We ran DFT (r2SCAN) on WC-type NbN (space group P-6m2) and found that its density ρ is 8.17 g/cm^3, its decomposition energy ΔE_d (compound minus competing phases) is 6 meV/atom, its cohesive energy (E_coh) is 6.94 eV per atom and its electronic density of states at the Fermi level N(E_F) is 0.08 per eV per atom. In experiments on NbN (NaCl type, Fm-3m), the cohesive energy is 7.405 eV per atom. In experiments on NbN (cubic, Fm-3m), the density is 8360 kg/m³.
We ran DFT (r2SCAN) on Fe3Pd intermetallic (space group Fm-3m) and found that its average volume per atom is 12.9 A^3/atom. In the lab, Fe3Pd (Pm-3m) shows a volume of 13.91 Å³/atom (diffraction).